Calculated properties

crystal & symmetry & system & functional & remark & result & observed \\
\hline
MgNiSn$_{2}$O$_{6}$ & R3 & - & r2SCAN+rVV10 & - & calculated band gap E$_{g}$ 2.13 eV & - \\
ZrVS$_{3}$Se & Pm & -0.75% axial strain in the [010] direction & r2SCAN+rVV10 & - & total magnetic moment per atom 0.17 μB/atom & - \\
Pb$_{5}$HgSe$_{3}$Te$_{3}$ & P3m1 & - & MACE-MPA-0 (machine-learned potential) & - & average volume per atom 31.8 Å³ per atom & - \\
cubic antiperovskite Sr$_{3}$SnO & - & (001) biaxial strain, ε$_{∥}$ = -3%, ε$_{⊥}$ = 0 & PBEsol & - & elastic strain energy 19.96 meV/atom; average in-plane stress (tensile positive) -4.346 GPa & - \\
Cu$_{4}$HfZrSe$_{6}$ & Pm & +0.8% axial strain in the [010] direction & r2SCAN+D3(BJ) & - & maximum first-shell bond length around selenium 2.798 Å; avg. transverse strain ε$_{T}$ -0.230 % & - \\
BClBrI & P2$_{1}$/m & -0.5% equibiaxial strain in (010) & HSE06+D3 & - & lattice parameter a 6.682 Å; cell parameter along the b axis 7.369 Å; unit-cell parameter c 6.717 Å; volumetric mass density 2.889 g/cm3; average nearest-neighbor distance 1.866 Å; shortest Cl nearest-neighbour distance 1.728 Å & - \\
Hg$_{3}$GeO$_{4}$ & P1 & -0.75% equibiaxial strain in (100) & LDA & - & harmonic average of the effective mass of holes over crystal directions 1.187 m_e & - \\
W$_{2}$CoNi$_{2}$Si$_{4}$ & P3m1 & - & HSE06 & - & calculated band gap E$_{g}$ 0.00 eV & - \\
K$_{2}$HgSiTe$_{4}$ & I$\bar{4}$2m & - & mBJ & - & harmonic average of the effective mass of holes over crystal directions 0.923 m_e & - \\
AuS$_{2}$Cl & C222$_{1}$ & -0.5% axial strain in the [100] direction & HSE06+D3 & doubtful: the k-points may have missed a band edge, or a crossing of bands & calculated band gap E$_{g}$ 1.74 eV & - \\
GeBiSe$_{3}$ & R$\bar{3}$ & - & HSE06+D3 & doubtful: two programs disagree under rev-vdW-DF2 & calculated direct band gap 1.059 eV & - \\
Cs2N3I & P4/mbm & - & SevenNet-0 (machine-learned potential) & - & ΔE$_{f}$ -0.71 eV atom⁻¹ & - \\
Ba2Ag2Bi2Se3S3 & Pm & - & PBEsol & - & electron band mass 0.32 m_e & - \\
Pb2SiTeSe3 & P21/m & - & r2SCAN & - & average volume per atom 29.7 Å³ per atom & - \\
Ru$_{2}$Al$_{3}$ & I4/mmm & external pressure of 7.5 GPa & PBEsol & - & average volume per atom 13.0 Å³ per atom & - \\
Hg$_{4}$Mg$_{2}$SeTe$_{5}$ & Cm & - & r2SCAN & - & average volume per atom 33.7 Å³ per atom & - \\
Zr$_{3}$GeO$_{8}$ & I$\bar{4}$2m & applied [001]–[110] shear of +2.4% & HSE06 & - & calculated band gap E$_{g}$ 5.77 eV & - \\
Ta$_{3}$V$_{7}$FeAl & P3m1 & - & SOGGA & - & ΔE$_{f}$ -0.14 eV atom⁻¹ & - \\
HfW$_{2}$Si$_{2}$C$_{5}$ & R3m & - & HSE06 & doubtful: the average over energy may be far from the value at the Fermi level itself, and can even change the other way & density of electronic states g(E) within roughly 0.2 eV on either side of the Fermi level 0.227 states/eV per atom & - \\
TiSTe & P2/m & - & rVV10 & - & calculated band gap E$_{g}$ 0.00 eV & - \\
Rb$_{2}$NbCl$_{6}$ & Fm$\bar{3}$m & - & AM05 & - & calculated band gap E$_{g}$ 0.00 eV & - \\
CsCl-type PdCu & - & - & r2SCAN & - & average volume per atom 13.2 Å³ per atom & volume = 13.34 Å³/atom (diffraction) \\
Ga$_{2}$Al$_{3}$NP$_{4}$ & R3m & - & PBE0-1/3 & - & calculated band gap E$_{g}$ 2.30 eV & - \\
Ca3SiO & Pnma & -2.25% uniaxial strain along [100] & vdW-DF2 & - & average volume per atom 21.5 Å³ per atom & unstrained Ca3SiO (Pnma): volume = 20.98 Å³/atom (diffraction) \\
Mg$_{3}$LiHg$_{2}$ & P4/mmm & - & r2SCAN & - & ΔE$_{f}$ -0.21 eV atom⁻¹ & - \\
RbK2Cu3P2 & R-3m & +2.25% uniaxial strain along [11-20], other dimensions held & r2SCAN+rVV10 & - & harmonic average of the effective mass of holes over crystal directions 0.778 m_e; elastic strain energy 1.813 meV/atom; uniaxial stress σ (positive in tension) 1.088 GPa & - \\
C5H8O3 & C2/c & - & HSE06+D3 & - & average volume per atom 8.5 Å³ per atom & volume = 8.71 Å³/atom (100 K, diffraction) \\
Cr2Fe2PtNi3 & I4mm & - & PET-OMat-S (machine-learned potential) & - & average volume per atom 11.8 Å³ per atom & - \\
CsNaMnCl$_{4}$Br$_{2}$ & I$\bar{4}$m2 & - & revTPSS & doubtful: it includes the strain energy of another functional's geometry & ΔE$_{f}$ -1.31 eV atom⁻¹ & - \\
Ir$_{2}$Al$_{3}$ & I4/mmm & lattice fixed to that of Co$_{2}$Al$_{3}$ & TM & - & density of electronic states g(E) within roughly 0.2 eV on either side of the Fermi level 0.566 states/eV per atom & - \\
Ac$_{2}$SiI$_{2}$ & P$\bar{3}$m1 & - & rev-vdW-DF2 & - & calculated band gap E$_{g}$ 0.28 eV & - \\
InAlO$_{3}$ & R3c & - & AM05 & - & electron band mass 0.28 m_e & - \\